With rigid-ion Morse (force field), we obtain for Ba2ZrSnO6 in No. 123 a volume of 14.4 Å^3/atom.
With HSE06@PBE, we obtain for GaAlO3 in R-3 (-0.8% biaxial strain in the (0001) plane) a calculated minimum vertical band gap of 5.784 eV. Experiment gives GaAlO3 (alloy, R-3c) a band gap of 6.45 eV (film, XPS energy-loss onset).
Calculations on PtCo2Al6 in No. 123 with PBE yield a volume of 15.9 Å^3/atom.
With HSE06@PBE, we obtain for W2SeTe3 in P3m1 a calculated energy gap of 1.16 eV.
With PET-OMat-S+D3(BJ) (machine-learned potential), we obtain for BiSbSe2I2 in Pmn21 a bulk elastic modulus of 21 GPa.
With PET-OMat-S (machine-learned potential), we obtain for In3Al2As3Sb2 in R3m a volume of 29.8 Å^3/atom.
With LAK, we obtain for V4C3N in No. 221 a calculated energy gap of 0.00 eV.
With PBEsol+D3, we obtain for H12CuSnN2O6 in No. 2 (+3% biaxial strain in the (100) plane, other dimensions held) a net spin moment of 0.05 μB/atom.